ordered Sn₀.₂₅Si₀.₂₅Ge₀.₅ (101̄0) [P6₃mc], 7.1 Å film, hydrogen-capped
functional: BLYP
VBM depth below vacuum: 4.3 eV

FeNb₄Si [P4/mcc], substitutional Sn on the Si site (SnSi), 1 in 4
functional: DFT-PBE
average DOS within approximately ±0.4 eV of the Fermi level: 1.012 states/eV per atom

MnP₂SnSe₅S, sheet
functional: DFT-r2SCAN
VBM depth below vacuum: 5.1 eV

Eu₃BaO₄ [Pm3̄m]
functional: MACE-MPA-0 (machine-learned potential)
volume: 18 Å^3/atom

VTiO₄ [I4̄m2]
functional: SevenNet-l3i5 (machine-learned potential)
remark: without LO-TO splitting
highest-frequency Γ mode without LO–TO splitting: 489 cm-1

PdCoMn₂ (110) [P4/mmm], 8.3 Å film
functional: DFT-PBEsol
net magnetic moment μ: 2.3 Bohr magnetons per atom

β-indium monoselenide [P6₃/mmc], sheet, 2 layers
functional: r2SCAN+rVV10
theoretical band gap: 1.5 eV
expt.: InSe (P63/mmc): band gap = 1.34 eV (as the energy of the lowest free exciton, at 17 K, by optical absorption, on a single crystal)

zinc blende cadmium telluride, neutral O in an interstitial position (Oᵢ), 32-atom cell
functional: r2SCAN+D3(BJ)
theoretical widest DOS gap near the Fermi level E_F: 1.094 eV
theoretical E_LUMO − E_HOMO: 1.094 eV
expt.: undoped CdTe (F-43m): band gap = 1.5 eV (bulk)

Zn₂CdS₂Se [P3m1], neutral missing Se atom (VSe), 24-atom cell
functional: DFT-PBEsol
avg. 1NN radial relaxation around the defect (+ outward, − inward): -0.141 angstrom
maximum host-atom displacement: 0.781 angstrom

ordered In₀.₂₅Al₀.₇₅Sb₀.₅As₀.₅ [C2], substitutional S on the Sb site (SSb), 1 in 8
functional: DFT-PBE
remark: doubtful
total spin moment m_s of the cell: 0.322 Bohr magnetons
maximum local spin moment: 0.021 Bohr magnetons

ordered Hf₀.₅Zr₀.₅SSe [P2/m]
functional: PBE+D3(BJ)
avg. interlayer spacing: 5.937 angstrom

Sn₄RbP₃O₁₂ [F4̄3c]
functional: MACE-MPA-0 (machine-learned potential)
formation energy from the elements: -2.1 eV atom⁻¹

rubidium trisulfide (100) [Cmc2₁], 14.7 Å film
functional: DFT-PBEsol
E_vac − E_CBM: 3.2 eV

cubic rubidium telluride, substitutional Se on the Te site (SeTe), 1 in 8
functional: DFT-PBEsol
substitutional energy: -0.1 eV

Cd₃F₂Br₄ (100) [I4/mmm], 16.2 Å film
functional: DFT-PBE
surface formation energy: 0.1 J/m2

CuNiCo (010) [Imm2], 5.4 Å film
functional: DFT-PBE
average nearest-neighbor distance ⟨d_NN⟩: 2.474 angstrom
separation of the film's two opposite outermost atomic planes: 3.620 angstrom
shortest interatomic contact: 2.455 angstrom